Calculated properties

| Formula | Symmetry | Case | experiment | Functional | Remark | Result |
|---|---|---|---|---|---|---|
| C2Ge3Pb2Si3 | R3m | - | - | MS2 | - | N(E) within ~0.2 eV of E_F 0.196 states/eV per atom |
| AlSSbSi | P3m1 | on the lattice of AlAsSiS | - | PBEsol+D3 | - | N(E) within ~0.2 eV of E_F 0.152 states/eV per atom; average Fermi velocity 4.470 10⁵ m/s |
| MoS3SeV | Pm | on the lattice of HfVS3Se | - | DFT-r2SCAN | - | N(E) within ~0.2 eV of E_F 0.598 states/eV per atom |
| Au3BaSr | Amm2 | at 4 GPa | - | DFT-PBEsol | - | N(E) within ~0.2 eV of E_F 0.451 states/eV per atom |
| B1 AsU | - | - | ordered moment = 2.2 μB (for U) | PBEsol+SOC | - | N(E) within ~0.2 eV of E_F 3.224 states/eV per atom; maximum atom-resolved spin moment 1.562 Bohr magnetons; largest magnitude of the atomic orbital moment μ_L 2.395 Bohr magnetons |
| S6Sn2Ta | R-3 | +2.25% shear strain between [11-20] and [0001] | - | DFT-r2SCAN | - | N(E) within ~0.2 eV of E_F 0.222 states/eV per atom |
| Co2TaV | P2_1/m | at 4 GPa | - | DFT-r2SCAN | - | N(E) within ~0.2 eV of E_F 0.581 states/eV per atom |
| FMoTe2 | R-3m | on the lattice of CrTe2F | - | DFT-PBEsol | - | N(E) within ~0.2 eV of E_F 0.788 states/eV per atom; average Fermi velocity 3.197 10⁵ m/s; electron spin polarization in an energy window around E_F -9.32 %; maximum atom-resolved spin moment 0.919 Bohr magnetons |
| NbNi2 | Immm | - | - | DFT-r2SCAN | - | N(E) within ~0.2 eV of E_F 0.701 states/eV per atom; average Fermi velocity 3.961 10⁵ m/s |
| TiCu2 | Cmcm | +0.75% uniaxial strain along [001] | - | DFT-HSE06 | - | N(E) within ~0.2 eV of E_F 0.185 states/eV per atom; energy relative to the unstrained structure 0.468 meV/atom; uniaxial stress (tension positive) 1.556 GPa |
| Ge2HfRu2 | I4/mmm | - | - | DFT-PBEsol | - | N(E) within ~0.2 eV of E_F 0.372 states/eV per atom |
| TiMn2Mg | P4/mmm | - | - | DFT-PBEsol | doubtful | N(E) within ~0.2 eV of E_F 0.900 states/eV per atom; average Fermi velocity 2.511 10⁵ m/s; electron spin polarization in an energy window around E_F -53.80 %; maximum atom-resolved spin moment 2.248 Bohr magnetons; magnetocrystalline anisotropy energy (positive for an easy axis) -0.006 meV/atom; magnetocrystalline anisotropy energy density (positive for an easy axis) -0.074 MJ/m³ |